We ran r²SCAN+SOC on PbBa2F6 (Immm) and found that its ΔH_f is -3.6 eV/atom.

When K2SrO2 (C2/m) is calculated with rVV10, the atomic volume is 23 Å^3/atom.

When WVC2 (R-3m) (on the lattice of WTiC2) is calculated with HSE06 hybrid DFT, the calculated E_g is 0.0 eV.

We ran rVV10 on CaPb2Br2Cl4 (Cm) and found that its compression modulus is 20 GPa.

We ran HSE06 hybrid DFT on CuInSrS3 (Cmcm) and found that its calculated E_g is 1.6 eV.

We ran r2SCAN meta-GGA on GaZn2YMg (I-4m2) and found that its atomic volume is 19 Å^3/atom.

When Ge3C (R-3m) is calculated with r2SCAN meta-GGA, the density is 5.438 g/cm³, the average distance from each atom to its closest neighbor is 2.104 Å, the lattice constant a is 3.648 Å, the unit-cell edge length c is 36.54 Å and the C-site bond length averaged over the 4 nearest neighbours is 2.042 Å.

We ran HSE06 hybrid DFT on Zn2HgCd3Te6 (P3m1) and found that its ΔH_f is -0.5 eV/atom.

We ran DFT (PBEsol) on HgZnTe2 (P3m1) (-3% biaxial strain parallel to (11-20)) (remark: without LO-TO splitting) and found that its highest phonon wavenumber at q = 0 (without LO–TO splitting) is 193 cm⁻¹.

We ran SG4 on ZrNbCSn (P-3m1) and found that its ΔH_f is -0.7 eV/atom.

We ran DFT (PBEsol) on Mg2K2PAs (P4mm) and found that its stiffness matrix element C33 is 46.10 GPa, its stiffness matrix element C44 is 14.79 GPa, its Poisson's ratio (Hill) is 0.229, its v_L (polycrystal) is 4.796 km/s, its isotropic aggregate V_S is 2.844 km/s and its Debye temperature from elastic wave velocities is 319.5 K.

We ran HSE06 hybrid DFT on MnMo2V (F-43m) and found that its atomic volume is 14 Å^3/atom.

We ran r2SCAN meta-GGA on Al6Si5 (R-3c) and found that its calculated E_g is 0.8 eV.

When InZnHf4N2 (P-6m2) is calculated with TM, the ΔH_f is -1.1 eV/atom.

When NaZnP (P63/mmc) is calculated with DFT (PBEsol) (remark: doubtful), the average ε_∞ is 9.331 and the directionally averaged long-wavelength refractive index is 3.055.

We ran DFT (PBEsol) on HP3-SiS2 (+1.6% biaxial strain parallel to (110)) and found that its atomic volume is 22 Å^3/atom. Measurements on unstrained SiS2 (I-42d) find a volume of 21.34 Å³/atom (diffraction).

We ran TM on W (Im-3m) (+1% uniaxial strain along [111], other dimensions held) and found that its basal-plane ρλ is 9.009 10⁻¹⁶ Ω m², its bulk resistivity × MFP, c direction is 9.191 10⁻¹⁶ Ω m², its energy difference ΔE with respect to the unstrained lattice is 2.185 meV/atom and its applied uniaxial stress (σ > 0 for tension) is 4.841 GPa.

When TaLuS4 (C2/c) (uniaxially strained by +1% along [001]) is calculated with r2SCAN meta-GGA (remark: without LO-TO splitting), the highest phonon wavenumber at q = 0 (without LO–TO splitting) is 437 cm⁻¹.

When beta-TaNO (P21/c) ((010) in-plane biaxial strain of +1.6%, no out-of-plane cell relaxation) is calculated with PET-OMAD-S+D3(BJ) (machine-learned potential), the energy difference ΔE with respect to the unstrained lattice is 10.24 meV/atom and the avg. in-plane stress (+ = tension) is 9.602 GPa.

When SnOsZr (P-62m) is calculated with SevenNet-l3i5 (machine-learned potential), the ΔH_f is -0.3 eV/atom.

When c-BN (+1% biaxial strain parallel to (111)) is calculated with DFT (PBEsol), the atomic volume is 6 Å^3/atom. Measurements on unstrained BN (F-43m) find a volume of 5.91 Å³/atom (diffraction).

We ran PBEsol+SOC on PtNi (Pm-3m) and found that its calculated E_g is 0.0 eV. Experimentally, Pt0.5Ni0.5 (alloy, disordered fcc, Fm-3m) has a band gap of 0 eV (a metal, no gap).

When IrWTa2 (Fm-3m) is calculated with rSCAN (remark: doubtful: it includes the strain energy of another functional's geometry), the ΔH_f is -0.3 eV/atom.

We ran HLE16 on Al2BPAs2 (P3m1) and found that its direction-averaged hole mass m_h (harmonic mean) is 0.283 m₀.